DFT results

cubic SrSnBr$_6$ (Fm$\bar{3}$m, #225) by PBEsol → cell volume per atom 44.0 Å3/atom
rhombohedral KNa$_2$Au$_3$SbP (R3m, #160) by r2SCAN → cell volume per atom 24.9 Å3/atom
monoclinic Ba$_2$CdAl$_2$O$_6$ (C2/m, #12) by PBEsol+D3(BJ) → cell volume per atom 15.0 Å3/atom
tetragonal CsAuH$_3$ (I4/mmm, #139) by PBEsol → cell volume per atom 17.4 Å3/atom
ScZrRuCo (F-43m) by r2SCAN+rVV10 (remark: doubtful: a missing or small moment may come from starting with too little spin, or none) → cell volume per atom 16.0 Å3/atom
tetragonal Ca$_3$Zn$_2$Ga (P4/mmm, #123) by PET-OMAD-S (machine-learned potential) → cell volume per atom 23.6 Å3/atom
TaTiSi (P-62m) by HSE06 → cell volume per atom 15.5 Å3/atom
CeCoSiGe2 (I4mm) by r2SCAN → cell volume per atom 17.2 Å3/atom
Ir10NiAg (I4/mmm) by HSE06 → cell volume per atom 14.0 Å3/atom
orthorhombic NbSi$_2$ (Cmcm, #63), -1.2% isotropic strain within the (001) plane by r2SCAN → cell volume per atom 14.8 Å3/atom [expt.: unstrained NbSi2 (P6222): volume = 14.60 Å³/atom (diffraction)]
tetragonal GaAl$_2$BN$_4$ (I$\bar{4}$, #82), under 8 GPa pressure by MS1 → cell volume per atom 9.1 Å3/atom
SrMgRh2N2 (P4/mmm) by WC → cell volume per atom 15.9 Å3/atom
CaPdCuZn (R3m) by SOGGA → cell volume per atom 18.9 Å3/atom
orthorhombic Sr$_2$Mg$_2$HfScPd$_4$ (C222, #21) by optPBE-vdW → cell volume per atom 23.3 Å3/atom
double antiperovskite Na$_6$OSI$_2$ by SCAN+rVV10 → cell volume per atom 23.6 Å3/atom
triclinic CdHg$_3$H$_4$Br$_4$ (P1, #1) by PBEsol → cell volume per atom 27.4 Å3/atom